Calculated properties

| Formula | Space group | Functional | Remark | ω_max(Γ) [cm-1] | measured |
|---|---|---|---|---|---|
| zinc-blende InAs | F-43m | PBE+D3 | without LO-TO splitting | 205 | highest zone-centre phonon = 217 cm⁻¹ (at room temperature, by Raman scattering) |